Simulation summary

formula	symmetry	case	theory	remark	result	measured
CuSc$_5$S$_8$	F$\bar{4}$3m, no. 216	neutral copper-on-sulfur antisite defect (next to 4 Sc), 28-atom cell	HSE06	-	calculated widest band gap in the vicinity of the Fermi level 1.939 eV; calculated energy of the lowest unoccupied state relative to the highest occupied state 0.000 eV	-
chalcopyrite magnesium silicon phosphide	-	-	HSE06	-	calculated widest band gap in the vicinity of the Fermi level 2.022 eV; calculated energy of the lowest unoccupied state relative to the highest occupied state 2.022 eV	band gap 2.2 eV
BiSb$_3$S$_3$Te$_3$	Pm, no. 6	2D sheet, 2 layers	HSE06+D3	-	calculated minimum direct band gap 0.930 eV	-
ordered MnAsSe$_{2.5}$S$_{1.5}$	P1, no. 1	-	r2SCAN+rVV10	-	mean atomic volume 21 Å³/atom	-
ordered MgHf$_{1.5}$Zr$_{0.5}$In	Fmmm, no. 69	-	r2SCAN	-	average distance between Hf and its 12 nearest neighbours 3.116 Å	-
AmRbO$_2$F$_2$	R$\bar{3}$m, no. 166	-	HSE12s	-	maximum atom-resolved spin moment 3.592 Bohr magnetons	-
stannite CdCu$_2$GeTe$_4$	-	-	HSE12s	doubtful	calculated widest band gap in the vicinity of the Fermi level 0.741 eV	-
Au$_{11}$PtNi$_6$Sc$_{18}$	P31m, no. 157	-	MS1	-	density of electronic states g(E) within roughly 0.4 eV on either side of the Fermi level 0.645 states/eV per atom	-
ZrAgCsF$_6$	P312, no. 149	neutral oxygen at an interstitial site, 27-atom cell	LDA	-	net spin magnetization integrated over the cell 2 Bohr magnetons; maximum atom-resolved spin moment 0.618 Bohr magnetons	-
Mo$_8$WNb$_3$(001)	Immm, no. 71	4.7 Å film	r2SCAN+SOC	-	density of electronic states g(E) within roughly 0.2 eV on either side of the Fermi level 1.534 states/eV per atom	-
Zn$_5$Rh$_2$La	Immm, no. 71	indium substituting for zinc (9-fold site), 1 in 20	WC	-	density of electronic states g(E) within roughly 0.4 eV on either side of the Fermi level 0.475 states/eV per atom	-
In$_3$AlNPAs$_2$	Pmm2, no. 25	-	GAM	-	mean atomic volume 24 Å³/atom	-
3R-molybdenum disulphide	-	-	HSE06	-	calculated E$_g$ 1.4 eV	-
L12 AgPt$_3$(311)	-	4.8 Å film	HSE06	-	work function 5.5 eV	-
monoclinic Ga2S3	Cc	-	HSE06	-	calculated widest band gap in the vicinity of the Fermi level 2.922 eV; calculated energy of the lowest unoccupied state relative to the highest occupied state 2.922 eV	optical gap 3.44 eV (α, monoclinic)
TiNi2	P63/mmc	(10-10) surface, 4.1 Å film	r2SCAN+rVV10	-	density of electronic states g(E) within roughly 0.2 eV on either side of the Fermi level 1.331 states/eV per atom	-